Calculations on a sheet of HfZrSeS5 (space group Pm) (1 layer) with PBE+D3(BJ) yield a calculated min. direct gap of 0.921 eV.

With LDA (VWN), we obtain for a freestanding sheet of BiI₃ (space group P3̄1m) (1 layer) a calculated min. direct gap of 2.527 eV. Experiment gives bulk BiI3 (R-3) a smallest direct gap of 1.96 eV (single crystal, spectroscopic ellipsometry).

With PBE+D3(BJ), we obtain for a sheet of MgZnBr4 (space group P2/m) (2 layers) a calculated min. direct gap of 3.545 eV.

With DFT-PBEsol, we obtain for the (010) surface of TeO₂ (space group P2₁2₁2₁) (9.9 Å film) a calculated min. direct gap of 2.860 eV. Measurements on bulk TeO2 (alpha-TeO2 (paratellurite), P41212) find a smallest direct gap of 3.79 eV (powder, diffuse reflectance spectroscopy).

With HSE06@PBE, we obtain for the (110) surface of chalcopyrite ZnSiP2 (space group I-42d) (9.5 Å film) a calculated min. direct gap of 1.877 eV. In experiments on bulk ZnSiP2 (chalcopyrite, I-42d), the smallest direct gap is 2.96 eV (298 K, at Gamma).

Calculations on a freestanding sheet of Mo₂S₃Se (space group Pm) (2 layers) with HSE06@PBE yield a calculated min. direct gap of 1.803 eV.

With HSEsol, we obtain for the (11-20) surface of In3PAsSb (space group P3m1) (8.9 Å film) a calculated min. direct gap of 1.368 eV.

With HSE06@PBE, we obtain for CsO₃Cl (space group Pmn2₁) a calculated min. direct gap of 6.971 eV.

Calculations on a freestanding sheet of In₂Ga₂SSe₃ (space group Cm) (2 layers) with HSE06@PBE yield a calculated min. direct gap of 1.930 eV.

With DFT-HSE06, we obtain for the (100) surface of SnSi₂Ge₃ (space group I4̄m2) (8.1 Å film, hydrogen-capped) a calculated min. direct gap of 1.538 eV.

Calculations on the (111) surface of cubic SrF2 (space group Fm-3m) (16.9 Å film) with HSE06@PBE yield a calculated min. direct gap of 8.435 eV.

Calculations on the (0001) surface of hexagonal La₂O₃ (6.2 Å film) with DFT-r2SCAN yield a calculated min. direct gap of 4.515 eV. In the lab, La2O3 (C-form, Ia-3) shows an optical gap of 5.6 eV (film, onset of strong absorption, UV absorption edge).

Calculations on the (010) surface of NaLiY₂Se₄ (space group C2/m) (10.1 Å film) with HSE06@PBE yield a calculated min. direct gap of 2.464 eV.

With HSE06@PBE, we obtain for the (110) surface of zinc-blende SiGe (space group F-43m) (7.8 Å film, hydrogen-capped) a calculated min. direct gap of 1.852 eV.

With DFT-PBE, we obtain for In₂GaAlAs₃P (space group Cm) a calculated min. direct gap of 0.669 eV.

With HSE06@PBE, we obtain for the (010) surface of InGaAlAs₃ (space group Cm) (6.2 Å film) a calculated min. direct gap of 1.526 eV.

With DFT-HSE06, we obtain for a sheet of BN (space group P-6m2) (1 layer) a calculated min. direct gap of 6.118 eV. In the lab, BN (hexagonal (h-BN), P63/mmc) shows a smallest direct gap of 6.4 eV (film, 300 K, photocurrent spectroscopy).

With DFT-HSE06, we obtain for the (112̄0) surface of Al₂CTe (space group R3m) (7.3 Å film) a calculated min. direct gap of 1.585 eV.

Calculations on a freestanding sheet of 1T-HfS₂ (space group P3̄m1) (2 layers) with DFT-PBEsol yield a calculated min. direct gap of 1.870 eV.

Calculations on the (112̄0) surface of GaAlN₂ (space group P3m1) (6.3 Å film) with PBE+D3(BJ) yield a calculated min. direct gap of 2.328 eV.

With DFT-r2SCAN, we obtain for B1 YbTe (remark: 4f levels left out) a calculated min. direct gap of 2.841 eV.

With non-SCC DFTB+LJ (tight binding), we obtain for a freestanding sheet of 3R-MoS₂ (space group R3m) (2 layers) a calculated min. direct gap of 2.102 eV.

With revPBE, we obtain for the (112̄0) surface of CuPt-ordered Ga₂PAs (space group R3m) (4.0 Å film) a calculated min. direct gap of 1.927 eV. Experimentally, GaP0.5As0.5 (alloy, F-43m) has a smallest direct gap of 2.04 eV (polycrystal, 1e+17 carriers per cm³, 300 K, electroreflectance).

With DFT-HSE06, we obtain for a freestanding sheet of PbZnO₂ (space group P4mm) (3 layers) a calculated min. direct gap of 2.522 eV.